DFT results

When a neutral tin vacancy defect (Vac(Sn)) in MgS₄SnTl₂ in I-42m, tetragonal (32-atom cell) is calculated with DFT-HSE06 (remark: doubtful: the cell's symmetry or starting geometry may have kept it from a lower structure), the theoretical largest energy gap near the Fermi level is 1.311 eV and the theoretical energy of the lowest unoccupied state relative to the highest occupied state is 0.000 eV. We ran Hartree-Fock on bismuth-site tin (Sn(Bi)) (site 2 of 2) in Bi₄GeSe₇ in P-3m1, trigonal (1 in 12) (remark: doubtful) and found that its theoretical largest energy gap near the Fermi level is 4.988 eV and its theoretical energy of the lowest unoccupied state relative to the highest occupied state is 4.988 eV. We ran DFT-HSE06 on zinc-site vanadium in wurtzite-stannite copper zinc germanium sulfide (1 in 4) and found that its theoretical largest energy gap near the Fermi level is 1.424 eV, its theoretical energy of the lowest unoccupied state relative to the highest occupied state is 1.424 eV, its total spin magnetic moment of the cell is 3 μ_B and its largest local magnetic moment (spin contribution) is 2.498 μ_B. Experiment gives undoped Cu2ZnGeS4 (orthorhombic, Pmn21) a band gap of 2.1 eV. We ran r2SCAN+rVV10 on selenium-site phosphorus (P(Se)) (site 2 of 2) in SeTe₃W₂ in Cm, monoclinic (1 in 4) and found that its theoretical largest energy gap near the Fermi level is 0.418 eV and its theoretical energy of the lowest unoccupied state relative to the highest occupied state is 0.000 eV. When Sb substituting for Cd in Mg2CdZnS4 in I-42m (1 in 5) is calculated with Hartree-Fock (remark: doubtful), the theoretical largest energy gap near the Fermi level is 7.092 eV. When selenium-site bromine (Br(Se)) (site 2 of 3) in GeNa₂Se₃ in P2₁/c, monoclinic (1 in 24) is calculated with DFT-PBEsol (remark: doubtful), the theoretical largest energy gap near the Fermi level is 0.915 eV. In the lab, undoped GeNa2Se3 (P21/c) shows a band gap of 2.6 eV (absorption edge in optical transmission). When Ga substituting for Ge (site 1 of 2) in BeCdGe2P4 in I-4 (1 in 10) is calculated with PBEsol+D3(BJ), the theoretical largest energy gap near the Fermi level is 0.984 eV and the theoretical energy of the lowest unoccupied state relative to the highest occupied state is 0.000 eV. When yttrium-site europium (Eu(Y)) in O₆RhSr₃Y in R-3c, rhombohedral (1 in 4) is calculated with HISS (remark: doubtful), the theoretical largest energy gap near the Fermi level is 4.041 eV. When AsCs₂PSr₂ in P4mm, tetragonal is calculated with LC-ωPBE, the theoretical largest energy gap near the Fermi level is 6.197 eV, the theoretical energy of the lowest unoccupied state relative to the highest occupied state is 6.197 eV, the Voigt–Reuss–Hill shear modulus is 10.10 GPa, the Hill Young's modulus EH is 26.26 GPa, the c11 is 44.12 GPa and the c12 is 6.29 GPa. We ran DFT-HSE06 on a neutral Cd vacancy in Cd2SnO4 in C2/m (28-atom cell) (remark: doubtful) and found that its theoretical largest energy gap near the Fermi level is 0.638 eV. We ran LDA+U on the neutral lithium interstitial (Liᵢ) in AsO₆PbV in P312, trigonal (27-atom cell) and found that its theoretical largest energy gap near the Fermi level is 0.214 eV and its theoretical energy of the lowest unoccupied state relative to the highest occupied state is 0.000 eV. We ran M06 on Sr substituting for Ba in BaPo in Fm-3m (1 in 16) and found that its theoretical largest energy gap near the Fermi level is 2.396 eV and its theoretical energy of the lowest unoccupied state relative to the highest occupied state is 2.396 eV. When a neutral indium-on-aluminum antisite defect (In(Al)) (site 1 of 2) in AlInN₂ in R3m, rhombohedral (32-atom cell) is calculated with GW (G₀W₀@r2SCAN), the theoretical largest energy gap near the Fermi level is 1.350 eV and the theoretical energy of the lowest unoccupied state relative to the highest occupied state is 1.350 eV. In experiments on Al0.5In0.5N (alloy, wurtzite, P63mc), the optical gap is 2.56 eV (film, sputtered on sapphire, degenerate n-type 10^20-10^21 cm-3, Burstein-Moss shifted). When bromine-site tellurium (Te(Br)) in BrCuO₂Sr₂ in R-3m, rhombohedral (1 in 4) is calculated with DFT-HSE06, the theoretical largest energy gap near the Fermi level is 3.780 eV, the theoretical energy of the lowest unoccupied state relative to the highest occupied state is 0.000 eV, the total spin magnetic moment of the cell is 1 μ_B and the largest local magnetic moment (spin contribution) is 0.462 μ_B. We ran DFT-HSE06 on polonium-site bromine (Br(Po)) in MgO₆PoSr₂ in C2/m, monoclinic (1 in 4) (remark: doubtful: the cell isn't fully relaxed) and found that its theoretical largest energy gap near the Fermi level is 1.906 eV, its theoretical energy of the lowest unoccupied state relative to the highest occupied state is 0.763 eV, its total spin magnetic moment of the cell is 1 μ_B and its largest local magnetic moment (spin contribution) is 0.136 μ_B. We ran r2SCAN+rVV10 on tin-site gold (Au(Sn)) in rutile tin dioxide in P4₂/mnm, tetragonal (12.5% Au) (remark: doubtful) and found that its theoretical largest energy gap near the Fermi level is 0.622 eV. Experimentally, undoped SnO2 (tetragonal, P42/mnm) has a band gap of 3.54 eV (300 K). We ran r2SCANh on calcium-site potassium (K(Ca)) in alpha-calcium fluoride (6.25% K) and found that its theoretical largest energy gap near the Fermi level is 8.601 eV, its total spin magnetic moment of the cell is 1 μ_B and its largest local magnetic moment (spin contribution) is 0.072 μ_B. As measured, undoped CaF2 (Fm-3m) has a band gap of 12.5 eV. When a neutral oxygen vacancy defect (Vac(O)) (site 1 of 8) in CdO₈Zn₇ in P3m1, trigonal (48-atom cell) is calculated with HISS, the theoretical largest energy gap near the Fermi level is 1.415 eV and the theoretical energy of the lowest unoccupied state relative to the highest occupied state is 1.415 eV. When titanium-site indium (In(Ti)) in GeHf₂O₈Ti in Pmmm, orthorhombic (1 in 4) is calculated with MS-B86bl, the theoretical largest energy gap near the Fermi level is 2.033 eV and the theoretical energy of the lowest unoccupied state relative to the highest occupied state is 0.000 eV. We ran r2SCAN+rVV10 on Bi substituting for Se in MgCdSe2 in P-4m2 (1 in 16) and found that its theoretical largest energy gap near the Fermi level is 0.591 eV and its theoretical energy of the lowest unoccupied state relative to the highest occupied state is 0.431 eV. When a neutral selenium-on-sulfur antisite defect (Se(S)) in SSe₂TeZn₄ in I-4, tetragonal (32-atom cell) is calculated with DFT-PBEsol, the theoretical largest energy gap near the Fermi level is 1.216 eV and the theoretical energy of the lowest unoccupied state relative to the highest occupied state is 1.216 eV. We ran r2SCAN+rVV10 on boron-site gold (Au(B)) (site 1 of 2) in boron nitride (BN) in P-6m2, hexagonal (5.56% Au) and found that its theoretical largest energy gap near the Fermi level is 1.756 eV and its theoretical energy of the lowest unoccupied state relative to the highest occupied state is 0.764 eV. Measurements on undoped BN (P-6m2) find an optical gap of 6.04 eV (deep-UV cryogenic micro-photoluminescence of the exciton). When selenium-site sulfur (S(Se)) (site 1 of 2) in a sheet of ReSeTe (1 in 12) is calculated with DFT-PBEsol, the theoretical largest energy gap near the Fermi level is 1.040 eV and the theoretical energy of the lowest unoccupied state relative to the highest occupied state is 1.040 eV. When a neutral nickel vacancy defect (Vac(Ni)) in Hf₂Ni₄Sb₄Zr in I-42m, tetragonal (33-atom cell) is calculated with r2SCAN+rVV10, the theoretical largest energy gap near the Fermi level is 0.548 eV and the theoretical energy of the lowest unoccupied state relative to the highest occupied state is 0.548 eV. When zinc oxide (ZnO) in R3m, rhombohedral is calculated with DFT-HSE06, the theoretical largest energy gap near the Fermi level is 2.473 eV and the theoretical energy of the lowest unoccupied state relative to the highest occupied state is 2.473 eV. When ZnO (phase not stated) is measured, the band gap is 3.37 eV (direct, bulk, approximate). When calcium-site zirconium (Zr(Ca)) in calcium tungstate (CaWO₄) in C2/c, monoclinic (1 in 4) is calculated with DFT-HSE06 (remark: doubtful: the moment doesn't fit the electron count, so bands are partly filled on this k-mesh), the theoretical largest energy gap near the Fermi level is 3.073 eV, the theoretical energy of the lowest unoccupied state relative to the highest occupied state is 0.000 eV, the total spin magnetic moment of the cell is 1.5 μ_B and the largest local magnetic moment (spin contribution) is 0.773 μ_B. We ran DFT (LDA) on CaIn2PbCl6 in R3 and found that its theoretical largest energy gap near the Fermi level is 3.248 eV and its theoretical energy of the lowest unoccupied state relative to the highest occupied state is 3.248 eV. When a neutral sulfur vacancy defect (Vac(S)) (next to 1 Al, 1 Ga and 1 In) in AlGa₂InS₆ in C2/c, monoclinic (40-atom cell) is calculated with DFT-PBEsol, the theoretical largest energy gap near the Fermi level is 0.955 eV and the theoretical energy of the lowest unoccupied state relative to the highest occupied state is 0.955 eV. When enargite-type copper thiophosphate is calculated with DD-r2SCANH, the theoretical largest energy gap near the Fermi level is 2.429 eV and the theoretical energy of the lowest unoccupied state relative to the highest occupied state is 2.429 eV. We ran HSE06+D3(BJ) on tin-site scandium (Sc(Sn)) (site 2 of 2) in tin disulfide (SnS₂) in R-3m, rhombohedral (1 in 12) and found that its theoretical largest energy gap near the Fermi level is 1.549 eV, its theoretical energy of the lowest unoccupied state relative to the highest occupied state is 0.125 eV, its total spin magnetic moment of the cell is 1 μ_B and its largest local magnetic moment (spin contribution) is 0.096 μ_B. When undoped SnS2 (2H, P-3m1) is measured, the band gap is 2.2 eV (indirect). We ran DD-r2SCANH on oxygen-site sulfur (S(O)) (6-fold site) in lithium orthoantimonate (Li₃SbO₄) in P2/c, monoclinic (4.17% S) and found that its theoretical largest energy gap near the Fermi level is 5.121 eV and its theoretical energy of the lowest unoccupied state relative to the highest occupied state is 5.121 eV. When a neutral chlorine vacancy defect (Vac(Cl)) in Br₂Cl₄GeRb₂ in I4/mmm, tetragonal (36-atom cell) is calculated with PBEsol0, the theoretical largest energy gap near the Fermi level is 1.792 eV, the theoretical energy of the lowest unoccupied state relative to the highest occupied state is 1.312 eV, the total spin magnetic moment of the cell is 1 μ_B and the largest local magnetic moment (spin contribution) is 0.212 μ_B.